| Formula | Symmetry | Functional | Enthalpy of formation [eV/atom] | experiment |
|---|---|---|---|---|
| monoclinic CsCuCoF$_6$ | P2$_1$, no. 4 | r2SCAN+rVV10 | -2.36 | - |
| CsKPbCl6 | F-43m | HSEsol | -1.42 | - |
| tetragonal CrO(AsO$_4$) | P4/n, no. 85 | r2SCAN+U | -1.53 | - |
| triclinic Na$_3$BiO$_3$ | P$\bar{1}$, no. 2 | DFT (PBE) | -1.40 | - |
| monoclinic Rh$_2$SbTe$_2$ | C2/m, no. 12 | r2SCAN+rVV10 | -0.47 | - |
| monoclinic RbTl$_2$VO$_4$ | P2$_1$/m, no. 11 | r2SCAN+rVV10 | -1.92 | - |
| HoPd3Au3Hg | R-3m | vdW-DF3-opt2 | -0.46 | - |
| cubic CaTe | F$\bar{4}$3m, no. 216 | r2SCAN+rVV10 | -1.60 | CaTe (B1, Fm-3m): formation enthalpy = -263.6 kJ/mol, or -1.366 eV/atom (298.15 K) |
| monoclinic Sc$_4$PtSi$_4$ | C2/m, no. 12 | DFT (r2SCAN) | -0.97 | - |
| LiPdGa2 | Fm-3m | DFT (PBE) | -0.52 | - |
| orthorhombic TaMn$_2$B$_4$ | Immm, no. 71 | DFT (PBE) | -0.58 | - |
| orthorhombic U$_2$NiSi$_3$ | Fmmm, no. 69 | DFT (r2SCAN) | -0.57 | - |
| tetragonal Ca$_5$AlSi$_2$ | I4/mcm, no. 140 | DFT (r2SCAN) | -0.44 | - |
| triclinic TlPO$_2$F$_2$ | P$\bar{1}$, no. 2 | rev-vdW-DF2 | -2.19 | - |
| monoclinic LiNiO$_2$ | P2$_1$/c, no. 14 | r2SCAN+U+rVV10 | -1.50 | LiNiO2 (R-3m): formation enthalpy = -593.2 kJ/mol, or -1.537 eV/atom (powder, 298 K, high-temperature oxide melt drop solution calorimetry) |
| tetragonal BaNiC$_2$ | P4/nmm, no. 129 | r2SCAN+rVV10 | -0.11 | - |
| cubic CaNbF$_6$ | Fm$\bar{3}$m, no. 225 | DFT (r2SCAN) | -3.62 | - |
| monoclinic AgSbS$_2$ | P2/c, no. 13 | r2SCAN+rVV10 | -0.17 | AgSbS2 (phase not stated): formation enthalpy = -103 kJ/mol (298 K, EMF) |
| cubic WRe | Pm$\bar{3}$m, no. 221 | DFT (r2SCAN) | 0.06 | - |
| orthorhombic Ra$_2$YInO$_5$ | Ima2, no. 46 | DFT (PBEsol) | -2.58 | - |
| Sr3La2W2O12 | R-3 | r2SCAN+rVV10 | -3.14 | - |
| NaLa(CO3)2 | Pmc21 | hybrid DFT (HSE06) | -2.24 | - |
| monoclinic AlHfO$_2$N | C2/m, no. 12 | DFT (r2SCAN) | -2.87 | - |
| Cs4Cr6S7 | Amm2 | r2SCAN+rVV10 | -1.03 | - |